Simulation summary

Within PBE+D3(BJ), Bi1 Cl1 Te1 (space group P6$_3$mc) (biaxial ε$_∥$ = +3%, (0001) plane) (remark: doubtful) is found to have an ε(0) of 27.4.

Within DFT (PBEsol), Al1 Cd1 In1 Te4 (space group I-4) (under an applied pressure of 1 GPa) is found to have a cell parameter a of 6.067 Å, a c of 12.12 Å, a ρ of 5.692 g cm⁻³, a mean nearest-neighbour (NN) spacing of 2.675 Å, a minimum distance from Cd to its nearest neighbors of 2.806 Å and a distance from Cd to its farthest first-shell neighbor of 2.806 Å.

Within DFT (PBE), Bi1 Ca4 Cu2 Pb1 (space group R-3m) (keeping the Ca$_4$Ag$_2$PbBi lattice) (remark: doubtful) is found to have a D(E) averaged from about 0.2 eV below to about 0.2 eV above E$_F$ of 0.307 states/eV per atom.

Within HSE06@PBE, Hf1 P2 S6 (space group Fdd2) (biaxial ε$_∥$ = +1%, (001) plane) is found to have a theoretical E$_{gap}$ of 3.44 eV.

Co (space group Fm-3m) (biaxial ε$_∥$ = +1.2%, (001) plane) was studied in DFT (PBEsol), where its mean atomic volume equals 10.5 Å³/atom. Experimentally, unstrained Co (Fm-3m) has a volume of 11.17 Å³/atom (diffraction).

YSmCuO4 (space group I4mm) was studied in MACE-MPA-0 (machine-learned potential), where its single-crystal elastic constant C44 equals 27.63 GPa, its Hill-averaged Poisson ratio equals 0.328, its polycrystalline P-wave velocity equals 5.759 km/s, its aggregate shear-wave velocity V$_S$ equals 2.912 km/s and its Debye temperature (elastic) equals 412.7 K.

Within PET-OMat-S (machine-learned potential), Ru1 W1 (space group P4/mmm) (remark: without LO-TO splitting) is found to have a highest-frequency Γ mode without LO–TO splitting of 199 cm^-1.

C3 Ge2 Si5 (space group I-4m2) (biaxial ε$_∥$ = -1.5%, (001) plane) was studied in DFT-LDA, where its theoretical E$_{gap}$ equals 0.00 eV.

Within PET-OMat-S (machine-learned potential), TaRuO4 (space group Cmmm) is found to have a frequency of the lowest Γ-point optical mode (negative values denote imaginary frequencies) of 32.29 cm^-1.

Within LAK, Li2 Nb1 O6 Ta1 (space group C2) (remark: doubtful: it includes the strain energy of another functional's geometry) is found to have a formation energy from the elements of -2.90 eV/atom.

Within TPSS, Ca1 O6 Sn2 Sr1 (space group P4/mmm) (under an applied pressure of 1.5 GPa) is found to have an average electron effective mass of 0.22 m0.

Pd3 Pt1 Si4 (space group P4mm) was studied in DFT (PBEsol) (remark: doubtful: it includes the strain energy of another functional's geometry), where its formation energy from the elements equals -0.59 eV/atom.

Ge1 Si1 (space group Pmna) (biaxial ε$_∥$ = -1%, (001) plane) was studied in Tersoff (force field), where its elastic strain energy equals 2.011 meV atom⁻¹ and its average in-plane stress (tensile positive) equals -1.529 GPa.

Within DFT (PBEsol), Ag1 Cu1 Pd1 Sn1 (space group R3m) (keeping the AgCuNiSn lattice) is found to have a mean nearest-neighbour (NN) spacing of 2.606 Å and an average Pd-site bond length (14 nearest neighbors) of 2.863 Å.

O6 Sn1 Sr2 Ti1 (space group I4/m) (biaxial ε$_∥$ = -1.5%, (100) plane) was studied in DFT-LDA, where its mean atomic volume equals 12.0 Å³/atom.

Within PET-OMat-S (machine-learned potential), Hf1 O4 V1 (space group Pc) (biaxial ε$_∥$ = +1%, (001) plane) is found to have an elastic strain energy of 2.380 meV atom⁻¹ and an average in-plane stress (tensile positive) of 3.481 GPa.